Calculated properties

Compound	Space group	Case	Method	Atomic volume [Å³/atom]	measured
ordered Mg0.6Zn0.4S	I4/mmm, No. 139	-	SevenNet-l3i5 (machine-learned potential)	17	-
Ru2N	R-3m	-	MACE-MPA-0 (machine-learned potential)	11	-
Ni2OSI2	Pmm2	-	rev-vdW-DF2	21	-
P2-NaCoO2	P63/mmc	-	PBE	10	-
Zn5MgO6	C222, No. 21	+1.5% uniaxial deformation along [001]	PBEsol	12	-
zinc-blende ZnSe	-	-	RPBE+D4+SOC	22	volume = 22.55 Å³/atom (diffraction)
B1 ZnTe	-	-	SevenNet-l3i5 (machine-learned potential)	24	ZnTe (F-43m): volume = 28.22 Å³/atom (diffraction)
K3InCl6	Fm-3m	at 1.5 GPa	PBEsol	29	K3InCl6 (P21/c) at ambient pressure: volume = 27.65 Å³/atom (295 K, diffraction)
Zn2MgO3	P63mc, No. 186	12 GPa	PET-OMat-S (machine-learned potential)	11	-
Ga6N5P	Cm	+1.5% biaxial strain in the (001) plane	PBEsol	13	-
NaCdAsO4	Pnma	-	PBE	14	volume = 13.66 Å³/atom (293 K, diffraction)
ordered GaP0.5As0.5	Cmm2, No. 35	-3% uniaxial deformation along [100]	PET-MAD-S 1.6+D3(BJ) (machine-learned potential)	21	-
Mg2Te3O8	C2/c, No. 15	-	PBEsol	14	-
NiCoFe6	Amm2, No. 38	-	PET-OMat-S (machine-learned potential)	12	-
CaSeO4	I41/a, No. 88	-	PBE	13	-
W5Ti2	Fmmm, No. 69	+1.5% uniaxial deformation along [001]	PET-MAD-S 1.6 (machine-learned potential)	16	-